First-principles data

formula	space group	case	method	remark	result	measured
PdNiGe	P4/nmm	+1% uniaxial strain along [110]	HSE	-	lowest zone-centre optic mode frequency (negative when imaginary) 103.0 cm-1	-
BeCd2Te3	P3m1, trigonal	-	r²SCAN	without LO-TO splitting	maximum zone-center phonon frequency (no LO-TO splitting) 472 cm-1	-
CsHgBiF6	P312	-	HSE	-	V/N 23.7 Å³/atom	-
AlNi2W	P63/mmc, hexagonal	-	SevenNet-0 (machine-learned potential)	-	shear modulus (VRH average) 43.17 GPa; E_VRH 120.5 GPa; elastic constant C11 247.8 GPa; elastic constant C12 191.0 GPa; elastic constant C13 137.3 GPa; elastic constant C33 311.7 GPa	-
Cd2SSe3TeZn3	Cm, monoclinic	-	PET-OMat-S (machine-learned potential)	without LO-TO splitting	maximum zone-center phonon frequency (no LO-TO splitting) 274 cm-1	-
C2CaN2Se2	C2/c, monoclinic	uniaxial strain ∥ [010]: +3.6%	r²SCAN	-	V/N 19.1 Å³/atom	-
barium disulfide (BaS2)	I4/mcm, tetragonal	-	rMS-RPBEl	-	V/N 28.8 Å³/atom	BaS2 (C2/c): volume = 29.04 Å³/atom (diffraction)
HfN3NbRu	P312, trigonal	-	GGA-PBEsol	without LO-TO splitting	maximum zone-center phonon frequency (no LO-TO splitting) 623 cm-1	-
monoclinic nitrogen dioxide	P21/c, monoclinic	at 2 gigapascals	HSE06+D3	without LO-TO splitting	maximum zone-center phonon frequency (no LO-TO splitting) 1941 cm-1	NO2 (Im-3) at ambient pressure: highest zone-centre phonon = 1724 cm⁻¹ (Raman)
C4HfNbV2	P2/m, monoclinic	-	r²SCAN	-	average V-site bond length (6 nearest neighbors) 2.129 Å	-
GaLi2Te4Y	I-4, tetragonal	-	GGA-PBEsol	-	V/N 32.6 Å³/atom	-
Cd4Se3Te	Cmmm, orthorhombic	-	DFT-LDA	-	calculated energy band gap 0.00 eV	-
CuRuY	Imma, orthorhombic	+2% (001) biaxial strain	r²SCAN	-	average DOS within approximately ±0.2 eV of the Fermi level 0.653 states/eV per atom; elastic strain energy 7.471 meV/atom; mean in-plane stress σ∥ (positive = tensile) 3.320 GPa	-
K2NiF4-type C2S	I4/mmm, tetragonal	-	GGA-PBEsol	-	static relative permittivity 16.1	-
PdV4Zn	P4/mmm, tetragonal	-	r²SCAN	without LO-TO splitting	maximum zone-center phonon frequency (no LO-TO splitting) 311 cm-1	-
AgAsCl6Li	C2, monoclinic	-	SevenNet-l3i5 (machine-learned potential)	-	V/N 29.4 Å³/atom	-